At the GGA-PBEsol level, a free-standing 2D crystal of MoSSe (+1.2% in-plane biaxial strain) shows a CBM depth below vacuum of 4.09 eV.
At the GGA-PBEsol level, manganese sulfide (MnS) [P6_3/mmc] (at the lattice parameters of MnSe) shows an average distance from each atom to its closest neighbor of 2.585 Å and a mean distance d_avg of the 6 nearest atoms from the S site of 2.585 Å.
At the GGA-PBEsol level, Y2Al2GeSi [Amm2] shows a unit-cell parameter a of 5.692 Å, a b of 4.008 Å, a lattice parameter c of 10.26 Å, a ρ of 4.719 g/cc, an average distance from each atom to its closest neighbor of 2.742 Å and a d_min(Ge–first shell) of 2.697 Å.
According to MACE-MPA-0 (machine-learned potential), hafnium tantalum niobium carbide (Hf2Ta3Nb2C7) [I4mm] (+2% biaxial strain in (001), no Poisson relaxation) has an energy relative to the unstrained structure of 22.78 meV atom⁻¹ and an average in-plane normal stress (+ tensile, − compressive) of 14.91 GPa.
According to GGA-PBEsol, the Nb-Rh-Co compound NbRhCo2 [P4/mmm] has a formation energy per atom of -0.31 eV per atom.
At the GGA-PBEsol level, m-HfO2 (+1.5% isotropic strain within the (001) plane) shows an atomic volume of 11.6 Å³ per atom. Experiment gives unstrained HfO2 (P21/c) a volume of 11.53 Å³/atom (diffraction).
At the r²SCAN level, GaBSb2 [P-4m2] shows a ρ of 5.798 g/cc, an average distance from each atom to its closest neighbor of 2.420 Å, a unit-cell parameter a of 3.997 Å, a lattice parameter c of 5.809 Å and a mean distance d_avg of the 4 nearest atoms from the Sb site of 2.475 Å.
At the GGA-PBEsol level, AlGaNAs [Cm] (Cm configuration, 56% heteroatomic pairs) shows a D(E) averaged from about 0.4 eV below to about 0.4 eV above EF of 0.170 states/eV per atom and an E − E(Cm order, 67% unlike pairs) of -27.10 meV atom⁻¹.
At the SevenNet-l3i5 (machine-learned potential) level, zinc hafnium oxide (ZnHfO3) [Cm] (remark: without LO-TO splitting) shows a highest Γ-point phonon frequency of 734 1/cm.
According to GGA-PBEsol, macedonite (PbTiO3) (-2% isotropic strain within the (001) plane) (remark: doubtful) has a lattice parameter c of 4.497 Å. As measured, unstrained PbTiO3 (P4mm) has a = 3.904, c = 4.157 Å (295 K, experimental ambient value quoted from Joseph et al.).
According to GGA-PBEsol, potassium scandium titanium oxide (KScTi2O6) [I-42m] (at a pressure of 12 GPa) has a relative volume change of -5.442 %.
At the GGA-PBE level, chromium nickel arsenide (CrNiAs) [P-62m] (-2.4% isotropic strain within the (0001) plane) shows a lattice strain Δd/d0 of the (0001) planes of 2.348 %.
At the PET-OMAD-S (machine-learned potential) level, yttrium scandium gallium nitride (YSc2GaN4) [I4/mmm] shows a bulk modulus B of 187 GPa.
At the GGA-PBEsol level, barium zirconium tin oxide (Ba2ZrSnO6) [P4/mmm] shows a CBM effective mass of 0.31 m_e.
According to PBE+U, barium iron manganese oxide (BaFe3Mn4O12) [Im-3] has a total magnetic moment per atom of 0.00 μB per atom.
At the GGA-PBE level, W4S5Se3 [Cm] (Cm order with 40% unlike pairs) (remark: doubtful: it includes the strain energy of another functional's geometry) shows an E − E(Cm order, 50% unlike pairs) of 3.428 meV atom⁻¹.